Computed values

A 2D slab of indium(III) chloride was studied in PBEsol, where its electron affinity equals 4.15 eV. TaNb3 [Fm-3m] (+2% biaxial strain in the (001) plane) was studied in LDA, where its density of states within about 0.2 eV of the Fermi level equals 1.467 states/eV per atom and its mean Fermi velocity equals 5.171 10⁵ m/s. aluminum nitride was studied in GW (G0W0@PBE), where its calculated smallest direct gap equals 5.616 eV. In experiments on it, the band gap is 6.2 eV (wurtzite, 300 K, direct). Within PBEsol, trigonal Mg3PSb [P3m1] (at 4 gigapascals) is found to have a lowest optical phonon at the zone centre (negative if imaginary) of 122.0 cm⁻¹. Within PBE, tetragonal zirconium silicon sulfide [P4/nmm] (uniaxial strain ∥ [100]: -0.8%) is found to have a lowest optical phonon at the zone centre (negative if imaginary) of 127.7 cm⁻¹. CaFe2O4-type CaCo2O4 (uniaxial strain ∥ [100]: -1%) was studied in HSE06, where its calculated band gap equals 3.49 eV. Within PBE, LiAsZr2O6 [P4/mmm] (on the lattice of LiSbZr2O6) is found to have a mean distance to the nearest neighbour of 2.217 Å and a mean distance from the As site to its 12 nearest neighbours of 2.770 Å. LiTaO3 [R-3c] (+2% uniaxial strain along [0001]) was studied in PBEsol, where its calculated smallest direct gap equals 3.333 eV. Measurements on unstrained LiTaO3 (R3c) find a smallest direct gap of 4.9 eV (298 K). tetragonal ordered Hf0.5Zr0.5N [P4mm] (+2% biaxial strain parallel to (001)) was studied in PBEsol (remark: doubtful), where its density of states within about 0.4 eV of the Fermi level equals 0.318 states/eV per atom and its energy relative to the unstrained cell equals 17.38 meV/atom. Within PBE+D3(BJ), rhombohedral BiSbTe3 [R3m] (uniaxial strain ∥ [11-20]: -1.5%) (remark: doubtful: the gap is so narrow that the bands may be crossed or inverted) is found to have a calculated band gap of 0.08 eV. tetragonal NaMgAs [P4/nmm] was studied in r2SCAN, where its elastic constant C33 equals 68.85 GPa, its elastic constant C44 equals 16.84 GPa, its Poisson's ratio (Hill average) equals 0.243, its longitudinal speed of sound in a polycrystal equals 4.754 km/s, its transverse speed of sound in a polycrystal equals 2.771 km/s and its elastic Debye temperature equals 322.4 K. Within GFN1-xTB (tight binding), trigonal NbW2MoS8 [P3m1] (+1% biaxial strain parallel to (0001)) is found to have a volume of 17.3 Å³ per atom. Within PBE+U, orthorhombic Cr2TlO5 [Pmn21] is found to have an energy of formation of -1.68 eV per atom. Within LDA, CoCuIn [P3m1] (+1% biaxial strain in the (0001) plane) is found to have a strain normal to the (0001) plane of -0.642 %. orthorhombic TiCu [Pmma] was studied in MACE-MPA-0 (machine-learned potential), where its energy of formation equals -0.07 eV per atom. Experiment gives TiCu (P4/nmm) a formation enthalpy of -19.2 kJ/mol (powder, high-temperature calorimetry). Within PBEsol, hexagonal Zr3C2 [P63/mmc] is found to have a density of states within about 0.2 eV of the Fermi level of 0.215 states/eV per atom. tetragonal strontium titanium oxide [P4mm] (at 5 gigapascals) was studied in PBEsol, where its lattice constant a equals 3.863 Å, its lattice constant c equals 3.862 Å, its density equals 5.287 g/cm³, its mean distance to the nearest neighbour equals 2.087 Å and its change in volume equals -2.662 %. Experiment gives SrTiO3 (Pm-3m) at ambient pressure a density of 5.12 g/cm³ (293 K). Within PET-OMat-S (machine-learned potential), hexagonal BaHgPbSe3 [P-6] is found to have a volume of 42.4 Å³ per atom. Within revPBE, monoclinic Ag3Cu3Sn2 [Pm] ((001)-plane biaxial strain: +3%, cell clamped out of plane) (remark: doubtful) is found to have an energy relative to the unstrained cell of 16.60 meV/atom. Within PBE, NiAl7 [I4/mmm] (+2.4% biaxial strain in the (001) plane) is found to have a density of states within about 0.2 eV of the Fermi level of 0.326 states/eV per atom. T′-La2CuO4 [I4/mmm] was studied in PBEsol, where its lattice constant a equals 3.963 Å, its lattice constant c equals 12.51 Å, its density equals 6.852 g/cm³ and its mean distance to the nearest neighbour equals 2.195 Å. As measured, it has a = 3.814, c = 13.15 Å (tetragonal, tetragonal approximation of orthorhombic structure). As measured, La2CuO4 (Cmce) has a density of 7.03 g/cm³ (single crystal, annealed in N2). orthorhombic AuCu3O8 [Amm2] was studied in PBE, where its volume equals 12.2 Å³ per atom. rhombohedral ordered AlP0.2As0.8 [R3m] was studied in PBEsol, where its energy of formation equals -0.46 eV per atom. Within PBE, rhombohedral BaFe2HfO6 [R3] (+2% biaxial strain parallel to (10-10)) is found to have a volume of 13.0 Å³ per atom.